Computed values

HfSSe (P3m1, No. 156), biaxially strained by +1% in the (0001) plane, cell otherwise fixed by GW (G₀W₀@PBE) => calculated band gap 1.45 eV
rock-salt gadolinium(III) nitride, (001)-plane biaxial strain: -4.5% by LAK => density of states within about 0.2 eV of the Fermi energy 0.038 states/eV per atom, spin polarization near the Fermi level 98.39 %, largest atomic spin magnetic moment 6.747 Bohr magnetons; vs observed: GdN (Fm-3m): ordered moment 7 μB (film, 79.4 nm, for Gd, SQUID saturation magnetisation)
half-Heusler NiMnSb, +2.4% [001] uniaxial strain by CHGNet 0.3.0 (machine-learned potential) => strain energy E_s 2.085 meV/atom, applied uniaxial stress (σ > 0 for tension) 1.435 GPa
zirconium nitride bromide, ultrathin sheet, biaxial strain ε_∥ = -2% by r2SCAN+rVV10 => E_vac − E_CBM 4.04 eV